Calculated properties

| Formula | Symmetry | System | Method | Remark | Result | measured |
|---|---|---|---|---|---|---|
| LaPd4Al | Cmmm | scandium substitutional on lanthanum, 1 out of 6 | r2SCAN+SOC | doubtful: it includes the strain energy of another functional's geometry | substitution energy 1.09 eV | - |
| rock salt plutonium monoantimonide | - | - | r2SCAN | - | net magnetic moment 2.51 μB per atom | saturation moment per atom 0.34 μB (single crystal, 5 K, SQUID magnetization) |
| CrSCl | P3m1 | sheet, 3 layers | HLE17 | - | net magnetic moment 1.00 μB per atom | - |
| ScAg2O4 | I41/a | - | TM | - | density of states within about 0.4 eV of the Fermi level 0.508 states/eV per atom | - |